Task: estimate the MS2 result for lithium gallium selenide (LiGaSe₂) (Pna2₁).
Answer: a 6.874 Å, unit-cell parameter b 8.234 Å and c-axis length 6.576 Å
In the lab, it shows a = 6.832, b = 8.237, c = 6.535 Å (diffraction, on the paper's own axes).

Q: What does optB88-vdW give for CaZn2P2 (P-3m1)?
A: The a is 4.038 Å and the c-axis length is 6.809 Å.
Experiment gives it a = 4.038, c = 6.836 Å (diffraction).

Task: estimate the revTPSS result for cubic Laves phase Pt₂Tm.
Answer: a 7.549 Å
Measurements on it find a = 7.556 Å (MgCu2 type (C15)).

Q: What does vdW-DF2 give for body-centered cubic sodium?
A: The a is 4.140 Å.
In experiments on Na (Im-3m), a = 4.29 Å (cubic).